Calculated properties

At the PBEsol level, V3Rh2Pt in P4/mmm shows a C33 of 426.8 GPa, a C44 of 147.5 GPa, a Poisson's ratio (Hill) of 0.296, a polycrystalline P-wave velocity of 6.108 km/s, a transverse elastic wave velocity in the polycrystal of 3.287 km/s and an elastic-constant Debye temperature TD of 460.1 K.
According to r2SCAN, Cu2MnSiS4 in I-42m has a C33 of 105.3 GPa, a C44 of 41.45 GPa, a highest spin moment of any atom of 4.334 Bohr magnetons, a Poisson's ratio (Hill) of 0.334, a polycrystalline P-wave velocity of 5.709 km/s and a transverse elastic wave velocity in the polycrystal of 2.852 km/s. In experiments on Cu2MnSiS4 (Pmn21), the ordered moment is 4.1 μB (for Mn, give or take 0.1, at 2 K, by neutron diffraction, on a powder).